Computed values

Calculations on w-boron nitride with vdW-DF-cx yield a formation energy of -1.60 eV/atom. When it is measured, the formation enthalpy is -263.2 kJ/mol, or -1.364 eV/atom (powder, 298.15 K, fluorine bomb calorimetry).

With DFT (LDA), we obtain for Zn6Te5S in P31m a formation energy of -0.33 eV/atom.

Calculations on ZrN in P63/mmc with DFT-r2SCAN yield a formation energy of -1.95 eV/atom. Measurements on ZrN (fcc metal lattice, Fm-3m) find a formation enthalpy of -365.3 kJ/mol (298 K).

Calculations on Fe3NiB2 in Cmcm with rSCAN (remark: doubtful: it includes the strain energy of another functional's geometry) yield a formation energy of -0.22 eV/atom.